| crystal | space group | system | method | volume [Å³/atom] | experimental value |
|---|---|---|---|---|---|
| LaPtSi$_3$ | I4mm, No. 107 | - | r²SCAN | 18.4 | - |
| post-perovskite Fe2O3 | Cmcm | - | r2SCAN+U | 9.6 | Fe2O3 (R-3c): volume = 10.06 Å³/atom (diffraction) |
| strontium carbonate | P2$_1$/m, No. 11 | - | HSE06 | 13.5 | SrCO3 (Pnma): volume = 12.76 Å³/atom (diffraction) |
| P$_3$O$_4$F$_5$ | P1, No. 1 | - | r2SCAN+D4 | 14.4 | - |
| cubic antiperovskite Ca$_3$GeO | Pm$\bar{3}$m, No. 221 | - | PBE | 21.2 | volume = 21.14 Å³/atom (diffraction) |
| barium fluorosilicate | R$\bar{3}$, No. 148 | - | r²SCAN | 13.0 | BaSiF6 (R-3m): volume = 13.08 Å³/atom (diffraction) |
| ordered Rb$_{0.5}$Na$_{0.5}$O | P6$_3$/mmc, No. 194 | - | r²SCAN | 16.7 | - |
| titanium oxydichloride | Imm2, No. 44 | - | r2SCAN+rVV10 | 19.3 | - |
| AgInTe2 | I-42d | - | PBE | 35.0 | volume = 33.02 Å³/atom (diffraction) |
| CsCu$_3$O$_2$ | P$\bar{3}$m1, No. 164 | - | r2SCAN+rVV10 | 20.1 | volume = 21.65 Å³/atom (diffraction) |
| boron iodide | P6$_3$/m, No. 176 | - | r2SCAN+rVV10 | 38.0 | volume = 38.96 Å³/atom (diffraction) |
| sodium hexafluorobismuthate | R$\bar{3}$, No. 148 | - | r²SCAN | 15.6 | volume = 16.36 Å³/atom (diffraction) |
| scandium oxysulfide | P$\bar{3}$m1, No. 164 | - | r²SCAN | 13.5 | Sc2O2S (P63/mmc): volume = 13.43 Å³/atom (diffraction) |
| CaPb2IrO6 | P21/c | - | r²SCAN | 13.9 | - |
| Ti3W15In2 | P4/mmm | no spin | r²SCAN | 16.5 | - |
| Ta$_3$Re$_2$Ir | P$\bar{3}$m1, No. 164 | - | PBE | 16.4 | - |
| Ti$_3$In | I4/mmm, No. 139 | - | r²SCAN | 18.2 | - |
| ZnHfTeO$_6$ | R3, No. 146 | - | r2SCANh | 12.1 | - |
| thallium gallium diselenide | I$\bar{4}$m2, No. 119 | - | r²SCAN | 26.4 | TlGaSe2 (I4/mcm): volume = 26.01 Å³/atom (diffraction) |
| Zn$_2$GaSe$_2$ | Pmm2, No. 25 | - | r2SCAN+rVV10 | 21.8 | - |
| Cs$_3$VI$_2$Br$_3$ | Cmcm, No. 63 | - | r2SCAN+U | 42.2 | - |
| NaLiGd2O4 | P21 | - | r²SCAN | 13.9 | - |
| CaO | F-43m | - | r²SCAN | 17.7 | CaO (Fm-3m): volume = 13.95 Å³/atom (298 K, diffraction) |
| ZrTaNbB$_4$ | Imm2, No. 44 | - | PBE | 10.9 | - |